DFT results

CdHgS2, (100) film, about 10 Å thick ({110} on the underlying cubic axes), with Te for the outermost S
functional: HSE06
valence band maximum below the vacuum level: 5.2 eV

Al2NbNi8Ta [No. 115]
functional: PBEsol
average volume per atom: 12 A^3/atom

CuGaY4Zn2 [No. 166]
functional: HSE03
calculated Eg: 0.0 eV

CoNb3S6 [P6322], Sn substituting for Co, 1 in 4
functional: GFN1-xTB (tight binding)
average DOS within approximately ±0.4 eV of the Fermi level: 0.943 states/eV per atom

NiRb2S2 [No. 71], (100) surface plane, 10.3 Å thick
functional: HISS
calculated lowest direct bandgap: 1.248 eV

AlPt2SiZn4 [No. 187], (11-20) surface plane, 10.4 Å thick
functional: HSE06
remark: doubtful: it includes the strain energy of another functional's geometry
surface energy: 1.3 J/m^2

Ag3Pd, (100) slab, approximately 12 Å in thickness, {0001}-oriented with respect to the parent hexagonal axes
functional: PBEsol
average DOS within approximately ±0.2 eV of the Fermi level: 0.274 states/eV per atom

NbTa2W4 [No. 8], Zr-on-Ta substitution (8-fold site), 1/8 substitution
functional: PBEsol
energy of substitution: 0.7 eV

SrPtH4 [Immm], neutral H vacancy, 36-atom cell
functional: AM05
maximum local spin moment: 0.339 μ_B

Ge2S2Se8Sn3 [No. 8], two-dimensional structure, 1 ML
functional: r²SCAN+D3(BJ)
remark: doubtful
valence band maximum below the vacuum level: 6.2 eV

Cs5HBr4 [I4/mmm], (001) surface, 17.6 Å film
functional: HSE06
calculated Eg: 3.5 eV

scheelite-type O4SiZr, Re-on-Zr substitution, 1/8 substitution
functional: r2SCAN
calculated maximum bandgap in the neighbourhood of the Fermi energy: 2.095 eV
calculated electronic gap between occupied and empty levels: 1.556 eV
observed: undoped O4SiZr (I41/amd): band gap 7.1 eV (estimate from synchrotron-excited luminescence spectra)